Calculated properties

| Compound | Symmetry | Case | Theory | Remark | Result | experiment |
|---|---|---|---|---|---|---|
| BaMg2As2 | I4/mmm | - | PET-OMAD-S (machine-learned potential) | - | lattice thermal conductivity (κxx + κyy + κzz)/3 at 300 K 3.122 W/mK; phonon thermal conductivity κph in the plane normal to c at 300 K 3.911 W/mK; c-axis component of the lattice thermal conductivity tensor at 300 K 1.545 W/mK; direction-averaged lattice contribution to the thermal conductivity at 300 K with every element isotopically pure 3.262 W/mK | - |
| ZrCoBi | F-43m | +2% uniaxial strain along [110] | PET-MAD-S 1.6 (machine-learned potential) | - | lattice thermal conductivity (κxx + κyy + κzz)/3 at 300 K 14.38 W/mK; direction-averaged lattice contribution to the thermal conductivity at 300 K with every element isotopically pure 14.62 W/mK | unstrained ZrCoBi (F-43m): thermal conductivity 16.2 W/(m K) (polycrystal, 98.1% dense, 295 K, less the electrons' part, laser flash) |
| NaMgSb | P4/nmm | - | DFT-PBEsol | - | lattice thermal conductivity (κxx + κyy + κzz)/3 at 300 K 2.344 W/mK; phonon thermal conductivity κph in the plane normal to c at 300 K 2.727 W/mK; c-axis component of the lattice thermal conductivity tensor at 300 K 1.578 W/mK; direction-averaged lattice contribution to the thermal conductivity at 300 K with every element isotopically pure 2.409 W/mK | - |
| SnSi7 | I-42m | at 2 GPa | PET-OMat-S (machine-learned potential) | - | lattice thermal conductivity (κxx + κyy + κzz)/3 at 300 K 37.20 W/mK; phonon thermal conductivity κph in the plane normal to c at 300 K 39.52 W/mK; c-axis component of the lattice thermal conductivity tensor at 300 K 32.55 W/mK; direction-averaged lattice contribution to the thermal conductivity at 300 K with every element isotopically pure 40.33 W/mK | - |
| GaAlP2 | P-4m2 | - | PET-OMAD-S (machine-learned potential) | - | lattice thermal conductivity (κxx + κyy + κzz)/3 at 300 K 43.01 W/mK; phonon thermal conductivity κph in the plane normal to c at 300 K 45.44 W/mK; c-axis component of the lattice thermal conductivity tensor at 300 K 38.14 W/mK; direction-averaged lattice contribution to the thermal conductivity at 300 K with every element isotopically pure 43.93 W/mK | - |
| MgZnO2 | P4/mmm | +1.5% uniaxial strain along [110] | PET-MAD-S 1.6 (machine-learned potential) | - | lattice thermal conductivity (κxx + κyy + κzz)/3 at 300 K 15.81 W/mK; phonon thermal conductivity κph in the plane normal to c at 300 K 17.31 W/mK; c-axis component of the lattice thermal conductivity tensor at 300 K 12.80 W/mK; direction-averaged lattice contribution to the thermal conductivity at 300 K with every element isotopically pure 16.19 W/mK | - |
| MgTe | Fm-3m | - | DFT-r2SCAN | - | lattice thermal conductivity (κxx + κyy + κzz)/3 at 300 K 4.927 W/mK; direction-averaged lattice contribution to the thermal conductivity at 300 K with every element isotopically pure 5.011 W/mK | - |
| Hg5Se2Te3 | R3m | - | DFT-PBEsol | doubtful: two programs disagree under PBEsol | lattice thermal conductivity (κxx + κyy + κzz)/3 at 300 K 1.189 W/mK; phonon thermal conductivity κph in the plane normal to c at 300 K 1.279 W/mK; c-axis component of the lattice thermal conductivity tensor at 300 K 1.009 W/mK; direction-averaged lattice contribution to the thermal conductivity at 300 K with every element isotopically pure 1.192 W/mK | HgTe0.6Se0.4 (alloy, zincblende, F-43m): thermal conductivity 0.58 W/(m K) (polycrystal, 293 K, lattice part) |
| InGa3Al3N7 | R3m | - | DFT-r2SCAN | doubtful | lattice thermal conductivity (κxx + κyy + κzz)/3 at 300 K 70.85 W/mK; phonon thermal conductivity κph in the plane normal to c at 300 K 91.53 W/mK; direction-averaged lattice contribution to the thermal conductivity at 300 K with every element isotopically pure 75.39 W/mK | - |
| halite (sodium chloride) | - | - | DFT-r2SCAN | - | lattice thermal conductivity (κxx + κyy + κzz)/3 at 300 K 6.565 W/mK; direction-averaged lattice contribution to the thermal conductivity at 300 K with every element isotopically pure 6.718 W/mK | thermal conductivity 6.4 W/(m K) (300 K) |
| KLiCdTe2 | I-4m2 | - | DFT-r2SCAN | - | lattice thermal conductivity (κxx + κyy + κzz)/3 at 300 K 0.720 W/mK; phonon thermal conductivity κph in the plane normal to c at 300 K 0.856 W/mK; c-axis component of the lattice thermal conductivity tensor at 300 K 0.447 W/mK; direction-averaged lattice contribution to the thermal conductivity at 300 K with every element isotopically pure 0.729 W/mK | - |
| HZO | P-4m2 | +4.5% shear strain between [001] and [110] | DFT-PBEsol | doubtful: two programs disagree under PBEsol | lattice thermal conductivity (κxx + κyy + κzz)/3 at 300 K 3.660 W/mK; phonon thermal conductivity κph in the plane normal to c at 300 K 3.908 W/mK; direction-averaged lattice contribution to the thermal conductivity at 300 K with every element isotopically pure 3.664 W/mK | - |